Computed values

| Compound | Symmetry | Case | experiment | Method | Remark | Highest zone-center phonon frequency [cm⁻¹] |
|---|---|---|---|---|---|---|
| MnCo₂Pb₃ | Cmmm | at the lattice parameters of MnCo₂Sn₃ | - | r2SCAN meta-GGA | without LO-TO splitting | 262 |
| Ag₂ZnSiS₄ | Pc | +1.5% equibiaxial strain in (010) | - | DFT (PBEsol) | without LO-TO splitting | 500 |
| SrEuCu₂As₂ | P3̄m1 | - | - | r2SCAN meta-GGA | without LO-TO splitting | 209 |
| LiCu3TiTe4 | P-43m | +1.5% biaxial strain in the (111) plane | - | HSE06 hybrid DFT | without LO-TO splitting | 296 |
| Y₆Zn₄AlGa | C2/m | - | - | DFT (PBEsol) | without LO-TO splitting | 251 |
| Hf₂InC | R3̄m | - | - | r2SCAN meta-GGA | without LO-TO splitting | 598 |
| TiNbMoZn | P4mm | under uniaxial strain of -2% in the [001] direction | - | HSE06 hybrid DFT | without LO-TO splitting | 294 |
| RbCa₂Cl₅ | Immm | shear strain of +3.6% between the [010] and [100] directions | - | DFT-LDA | without LO-TO splitting | 283 |
| V3N | P6322 | on the lattice of Fe3N | - | r2SCAN meta-GGA | without LO-TO splitting | 784 |
| InSi₂ | R3̄m | - | - | DFT (PBEsol) | without LO-TO splitting | 427 |
| Sc2Zn | Cmcm | - | - | HSE06 hybrid DFT | without LO-TO splitting | 270 |
| Cs₄BeBi₂ | R3̄m | - | - | r2SCAN meta-GGA | without LO-TO splitting | 654 |
| Mo4Al3Pt | Cmm2 | - | - | PET-OMat-S (machine-learned potential) | without LO-TO splitting | 381 |
| Ba₂V₃O₉ | P2₁ | under uniaxial strain of +0.75% in the [001] direction | - | PET-OMat-S (machine-learned potential) | without LO-TO splitting | 887 |
| Li2H4O2BrI | Pmm2 | -1% uniaxial strain along [001] | - | r2SCAN+D3(BJ) | without LO-TO splitting | 3566 |
| CsIn₅Bi₂ | P3m1 | at the lattice parameters of CsNa₅Bi₂ | - | r2SCAN meta-GGA | without LO-TO splitting | 139 |
| NaGaAs | C2/m | shear strain of +2.25% between the [001] and [010] directions | - | r2SCAN meta-GGA | without LO-TO splitting | 263 |
| LiN₃ | R3̄m | - | LiN3 (C2/m): highest zone-centre phonon = 2092 cm⁻¹ (infrared-active asymmetric azide stretch) | PET-OMAD-S (machine-learned potential) | without LO-TO splitting | 2238 |
| L21 ScCu₂In | - | - | - | DFT (PBEsol) | without LO-TO splitting | 237 |
| Cu₂ZnZrSe₄ | I4̄2m | - | - | r2SCAN meta-GGA | without LO-TO splitting | 263 |
| MoSTe | Cm | ε = +3% along [010], all other strain components zero | - | PET-OMat-S+D3(BJ) (machine-learned potential) | without LO-TO splitting | 410 |
| CaSnZnSb₂ | Cmc2₁ | - | - | DFT (PBEsol) | without LO-TO splitting | 161 |
| SrZnSi | I4₁md | - | - | DFT (PBEsol) | without LO-TO splitting | 290 |
| TlAsF6 | R-3 | -3% biaxial strain in the (11-20) plane | - | r2SCAN meta-GGA | without LO-TO splitting | 673 |
| Al2Cu2S2TeSe | Cm | on the lattice of Sc2Cu2S2TeSe | - | r2SCAN meta-GGA | doubtful: a control may not isolate what it is meant to, or may not be quite as described; without LO-TO splitting | 381 |
| Ti₅Te | Cmmm | external pressure of 16 GPa | - | DFT (PBEsol) | without LO-TO splitting | 306 |
| NbPtSi | P4/nmm | - | - | DFT (PBEsol) | without LO-TO splitting | 437 |
| SnBr₄ | I4̄2m | - | - | r2SCAN+D3(BJ) | without LO-TO splitting | 270 |
| Cs2GeF2Cl4 | I4/mmm | at 2 GPa | - | r2SCAN meta-GGA | without LO-TO splitting | 577 |
| Cd₄ZnSeTe₄ | R3m | - | - | Stillinger-Weber (force field) | without LO-TO splitting | 264 |
| AgSn₂Te₃ | Immm | under uniaxial strain of +2% in the [010] direction | - | PET-MAD-S 1.6 (machine-learned potential) | without LO-TO splitting | 113 |
| LaAgSi | I4₁md | -2.4% equibiaxial strain in (001) | - | HSE06 hybrid DFT | without LO-TO splitting | 306 |